Computed values

Within r2SCAN, Mo3W2V2 [C2/m] (under biaxial strain of -2.25% in the (001) plane) is found to have a lattice constant a of 9.122 Å, a lattice constant b of 4.311 Å, a lattice constant c of 5.263 Å, a density of 12.22 g/cm³, a mean distance to the nearest neighbour of 2.618 Å and a shortest distance from W to its first shell of neighbours of 2.615 Å.

CoTaTe2 [P21/c] (under 4.5 GPa pressure) was studied in r2SCAN+D3(BJ), where its lattice constant a equals 7.877 Å, its lattice constant b equals 6.154 Å, its lattice constant c equals 7.603 Å, its density equals 10.05 g/cm³, its mean distance to the nearest neighbour equals 2.513 Å and its shortest distance from Co to its first shell of neighbours equals 2.470 Å. As measured, CoTaTe2 (P21/c) has a = 8.152, b = 6.265, c = 7.795 Å (298 K, powder X-ray diffraction, on the paper's own axes).

CrAgTe2 [Cm] was studied in r2SCAN (remark: not the ground state), where its lattice constant a equals 7.013 Å, its lattice constant b equals 4.081 Å, its lattice constant c equals 7.702 Å, its density equals 6.572 g/cm³, its mean distance to the nearest neighbour equals 2.732 Å and its β of the conventional cell equals 107.9 °.

CIN [R3m] was studied in HSE06+D3, where its lattice constant a equals 7.071 Å, its lattice constant c equals 5.861 Å, its density equals 3.002 g/cm³ and its mean distance to the nearest neighbour equals 1.439 Å. Experiment gives CIN (R3m) a = 6.87, c = 6.02 Å (hexagonal).

Within r2SCAN+rVV10, Zr5Se8Te2 [P3m1] is found to have a lattice constant a of 3.827 Å, a lattice constant c of 31.64 Å, a density of 5.558 g/cm³, a mean distance to the nearest neighbour of 2.721 Å, a shortest distance from Se to its first shell of neighbours of 2.671 Å and a longest distance from Se to its first shell of neighbours of 2.703 Å.

β′-MoO3 was studied in PBEsol, where its lattice constant a equals 7.273 Å, its lattice constant b equals 7.630 Å, its lattice constant c equals 10.67 Å, its density equals 4.399 g/cm³, its mean distance to the nearest neighbour equals 1.768 Å and its β of the conventional cell equals 132.8 °. In the lab, it shows a = 7.425 Å (neutron powder diffraction, on the paper's own axes). In the lab, MoO3 (orthorhombic, Pnma) shows a density of 4.69 g/cm³.

Within r2SCAN, SnNi6Sc4Ge3 [Pm] (under 4.5 GPa pressure) is found to have a lattice constant a of 7.234 Å, a lattice constant b of 4.148 Å, a lattice constant c of 7.311 Å, a density of 6.971 g/cm³, a mean distance to the nearest neighbour of 2.511 Å and a shortest distance from Sc to its first shell of neighbours of 2.447 Å.

Within r2SCAN+D3(BJ), V2Mo2STe7 [P3m1] is found to have a lattice constant a of 3.521 Å, a lattice constant c of 27.38 Å, a density of 6.884 g/cm³ and a mean distance to the nearest neighbour of 2.657 Å.

BiCa2I [P3m1] was studied in PBEsol, where its lattice constant a equals 4.723 Å, its lattice constant c equals 8.064 Å, its density equals 4.434 g/cm³ and its mean distance to the nearest neighbour equals 3.114 Å.

Mo2WTaSe8 [P-6m2] (under biaxial strain of +3% in the (0001) plane) was studied in r2SCAN+rVV10, where its lattice constant a equals 3.447 Å, its lattice constant c equals 25.81 Å, its density equals 7.430 g/cm³, its mean distance to the nearest neighbour equals 2.572 Å, its shortest distance from Mo to its first shell of neighbours equals 2.562 Å and its longest distance from Mo to its first shell of neighbours equals 2.564 Å.

Within r2SCAN, Ga3Ba3Si2SbO14 [P321] is found to have a lattice constant a of 8.504 Å, a lattice constant c of 5.205 Å, a density of 5.211 g/cm³ and a mean distance to the nearest neighbour of 1.863 Å.

Within rVV10, C4H10S [P1] (remark: doubtful) is found to have a lattice constant a of 4.947 Å, a lattice constant b of 5.625 Å and a lattice constant c of 9.717 Å.